{"formula": "alpha-quartz SiO2", "sg": "P3121", "xc": "DFT (PBE)", "computed smallest direct gap [eV]": 5.993, "experiment": "SiO2 (P42/mnm): optical gap 8.75 eV (single crystal, 290 K, optical absorption threshold)"}
{"formula": "Ga3AlAs2P2 (010) surface", "sg": "Cm", "case": "5.9 Å thick film", "xc": "DFT (PBEsol)", "computed smallest direct gap [eV]": 0.425}
{"formula": "ZrS2 (001) surface", "sg": "P2_1/c", "case": "6.2 Å thick film", "xc": "DFT (PBE)", "computed smallest direct gap [eV]": 1.234}
{"formula": "In3PAs2", "sg": "Imm2", "case": "(010) surface, 19.0 Å film", "xc": "HSE06 hybrid DFT", "computed smallest direct gap [eV]": 1.398, "experiment": "bulk In3PAs2 (alloy, F-43m): band gap 0.7 eV (0 K, transmission edge and photoluminescence)"}
{"formula": "Mg3ZnO4", "case": "(100) film, about 8 Å thick", "xc": "HSE06@PBE", "computed smallest direct gap [eV]": 4.425}
{"formula": "Sc3InN4 (010) surface", "sg": "C2/m", "case": "6.4 Å thick film", "xc": "DFT (PBE)", "computed smallest direct gap [eV]": 1.072}
{"formula": "GaAlAs2 (110) surface", "sg": "Pmn2_1", "case": "7.2 Å thick film", "xc": "DFT-LDA", "computed smallest direct gap [eV]": 0.869}
{"formula": "Ta2O5", "sg": "Cmmm", "case": "(010) surface, 13.0 Å film", "xc": "r2SCAN meta-GGA", "computed smallest direct gap [eV]": 2.433, "experiment": "bulk Ta2O5 (Amm2): band gap 4.0 eV (powder, diffuse reflectance)"}